Benchmark for Cs3VS4 (Pnma)

Volume
- calculated, r2SCAN+rVV10: 33.53 Å³/atom
- calculated, r²SCAN: 34.83 Å³/atom
- lab: 33.38 Å³/atom (153 K, diffraction)